{"compound": "VPd5", "space_group": "Cmmm", "method": "r2SCAN", "largest atomic moment [μB]": 1.59, "magnetisation [T]": 0.00, "size of the spin polarisation at Fermi level [%]": 0.00, "lead of parallel spins over the best other order [meV per magnetic atom]": -16}
{"compound": "monoclinic AgHf2O6B", "space_group": "P2_1/c", "method": "HSE06", "volume [Å³ per atom]": 11}
{"compound": "cubic CdTe2", "space_group": "Pa-3", "method": "HSE06", "theoretical band gap [eV]": 1.1, "expt.": "CdTe2 (Pa-3): band gap 1.08 eV (film, indirect gap)"}
{"compound": "monoclinic Ga2Mg2O5", "space_group": "C2/m", "method": "r2SCAN", "density [g/cm³]": 4.98, "energy above competing phases [meV/atom]": 27, "cohesive energy [eV/atom]": 5.08}
{"compound": "hexagonal Fe2SrSiO5", "space_group": "P6_3", "method": "r2SCAN+U", "largest atomic moment [μB]": 3.32, "magnetisation [T]": 0.00, "lead of parallel spins over the best other order [meV per magnetic atom]": -46}
{"compound": "triclinic SbB2O3F3", "space_group": "P-1", "method": "rev-vdW-DF2", "density [g/cm³]": 3.67, "energy above competing phases [meV/atom]": 23}
{"compound": "CdCl2-type CoCl2", "method": "r2SCAN+U+rVV10", "magnetic moment [μB per atom]": 0.0}
{"compound": "Mn7As3", "space_group": "Cmcm", "method": "r2SCAN+rVV10", "largest atomic moment [μB]": 3.93, "magnetisation [T]": 0.00, "size of the spin polarisation at Fermi level [%]": 0.00}
{"compound": "orthorhombic MnNi5Li2O8", "space_group": "Cmcm", "method": "r2SCAN+U", "formation energy [eV per atom]": -1.6}
{"compound": "tetragonal WFeO4Cl", "space_group": "P4/nmm", "method": "r2SCAN+U+rVV10", "net moment per magnetic atom with spins free to turn [μB]": 0.00}
{"compound": "tetragonal Al2Os4TaHf", "space_group": "P4/mmm", "method": "r2SCAN", "formation energy [eV per atom]": -0.6}
{"compound": "Ba2Ga4Ge13", "space_group": "Fd-3m", "system": "no spin", "method": "r2SCAN", "theoretical band gap [eV]": 0.7}
{"compound": "monoclinic Au3MoP2", "space_group": "Pm", "method": "r2SCAN+rVV10", "magnetic moment [μB per atom]": 0.0}
{"compound": "tetragonal Ta4LaN4", "space_group": "I4/m", "method": "r2SCAN", "volume [Å³ per atom]": 13}
{"compound": "BaB6O", "space_group": "P4/mmm", "method": "r2SCAN", "shear modulus [GPa]": 71, "Young's modulus [GPa]": 182}